Simulation summary

Formula & Space group & System & Theory & Remark & Result & observed \\
\hline
Cu$_2$GeO$_4$ & Fddd, orthorhombic & - & CHGNet 0.3.0 (machine-learned potential) & - & average volume per atom 11.3 Å3/atom & - \\
RuSn$_2$ & I4/mcm, tetragonal & (110) plane strained biaxially by +2% & optB88-vdW & - & electronic DOS in a window of about ±0.2 eV centered on the Fermi energy 0.717 states/eV per atom; strain energy 9.295 meV/atom; mean biaxial stress (tension positive) 3.415 GPa & - \\
O$_2$Sn & Fddd, orthorhombic & - & PET-OMat-S+D3(BJ) (machine-learned potential) & - & average volume per atom 14.0 Å3/atom & O2Sn (P42/mnm): volume 11.97 Å³/atom (diffraction) \\
C$_2$HfSi$_2$V$_3$ & P3m1, trigonal & - & r2SCAN & - & ρ$_{ph}$(300 K) in the ab plane 38.08 μΩ-cm; phonon resistivity ρ$_{ph}$ parallel to c at T = 300 K 72.35 μΩ-cm; electron-phonon coupling parameter 0.547; electronic mean free path ℓ at 300 K 5.056 nm & - \\
Zn2SiO4 & Cmc21 & - & r²SCAN+D4 & - & ΔH$_f$ -2.08 eV atom⁻¹ & Zn2SiO4 (phenakite type, R-3): formation enthalpy -1636.8 kJ/mol \\
HfN$_4$Nb$_2$V & P3m1, trigonal & - & r2SCAN & - & length of lattice vector a 2.965 Å; c lattice constant 10.90 Å; volumetric mass density 9.428 g/cm³; mean nearest-neighbour distance 2.168 Å & - \\
Al$_2$SSe$_3$Tl$_2$ & P3m1, trigonal & (0001) plane strained biaxially by -2% & r2SCAN & - & average volume per atom 22.4 Å3/atom & - \\
Au$_2$GaY$_3$ & P4/mmm, tetragonal & +0.75% [100] uniaxial strain & HSE06 & without LO-TO splitting & highest optical phonon frequency at Γ 173 1/cm & - \\
CaGeIn & C2/m, monoclinic & - & r2SCAN & - & electron-phonon coupling parameter 0.661; electronic mean free path ℓ at 300 K 6.613 nm & - \\
AsHg$_2$I$_2$ & P-1, triclinic & - & LDA & - & computed band gap E$_g$ 1.48 eV & - \\
Ba$_4$SrTe$_5$ & R-3m, rhombohedral & +1.2% [0001] uniaxial strain & HSE06 & - & average strain perpendicular to the loading direction -0.380 % & - \\
MoS$_8$SnW$_2$ & P3m1, trigonal & - & HISS & - & computed band gap E$_g$ 0.56 eV & - \\
CuInSb & Fmmm, orthorhombic & - & vdW-DF-C09 & - & electronic DOS in a window of about ±0.2 eV centered on the Fermi energy 0.374 states/eV per atom & - \\
MgCeCo2P2 & P-3m1 & - & LDA & - & ΔH$_f$ -0.87 eV atom⁻¹ & - \\
PdCuSb2 & P-3m1 & - & PET-OMAD-S (machine-learned potential) & - & elastic stiffness c44 35.08 GPa; Hill-averaged Poisson ratio 0.361; polycrystalline longitudinal sound velocity 3.934 km/s; speed of sound (shear waves, polycrystal) 1.835 km/s; Debye temperature Θ$_D$ from the average sound velocity 228.4 K & - \\
As2SSe2 & R-3m & - & optB86b-vdW & - & hole effective mass m$_h$* harmonically averaged over directions 0.216 m0 & - \\
As$_2$CuSn & I-42d, tetragonal & - & PBEsol & - & ΔH$_f$ 0.02 eV atom⁻¹ & - \\
InS$_6$Sc$_3$ & R3, rhombohedral & - & HSE06 & - & electron effective mass m* 0.72 m0 & - \\
Se$_3$Y$_2$ & C2/c, monoclinic & - & PBEsol0 & - & computed min. direct gap 2.861 eV & - \\
ReFePd & P3m1 & - & r2SCAN & not the ground state; doubtful & bulk modulus B 273 GPa & - \\
AsIn & P4/nmm, tetragonal & - & rVV10 & - & average Fermi velocity 4.462 10⁵ m/s & - \\
Cu7Te & Fm-3m & - & GFN1-xTB (tight binding) & - & min. optical phonon freq. at Γ (imag. as negative) 55.61 1/cm & - \\
AlSr & R-3m, rhombohedral & - & r²SCAN+D3(BJ) & - & electronic DOS in a window of about ±0.2 eV centered on the Fermi energy 0.513 states/eV per atom; average Fermi velocity 3.378 10⁵ m/s & - \\
Hg$_2$Mg$_4$S$_3$Te$_3$ & P1, triclinic & - & r2SCAN & - & ΔH$_f$ -0.93 eV atom⁻¹ & - \\
CdO$_5$Sn$_2$ & Cmcm, orthorhombic & - & LDA & - & electron effective mass m* 0.17 m0 & - \\
CdS & R3m & - & PBEsol & - & computed min. direct gap 1.074 eV & CdS (hexagonal, P63mc): band gap 2.42 eV \\
AsBiSe$_3$ & R3m, rhombohedral & at 3 GPa & r²SCAN+D3(BJ) & - & computed min. direct gap 0.388 eV & - \\
Li$_2$Rb$_2$SeTe & Imma, orthorhombic & - & PBEsol & - & ΔH$_f$ -1.12 eV atom⁻¹ & - \\
In2Ga2AlP5 & Imm2 & - & PBEsol & - & min. optical phonon freq. at Γ (imag. as negative) 58.83 1/cm & - \\
Ga$_3$Ir$_2$NiTi$_3$ & P-62m, hexagonal & - & PBEsol & - & elastic stiffness c33 270.5 GPa; elastic stiffness c44 101.8 GPa; Hill-averaged Poisson ratio 0.289; polycrystalline longitudinal sound velocity 5.534 km/s; speed of sound (shear waves, polycrystal) 3.015 km/s; Debye temperature Θ$_D$ from the average sound velocity 412.4 K & - \\
Ta3W2 & R-3m & - & HSE06 & without LO-TO splitting & highest optical phonon frequency at Γ 193 1/cm & - \\
FO$_3$SeY & P2$_1$/m, monoclinic & +1.5% [100] uniaxial strain, lateral dimensions fixed & GW (G₀W₀@r²SCAN) & - & computed band gap E$_g$ 6.71 eV & - \\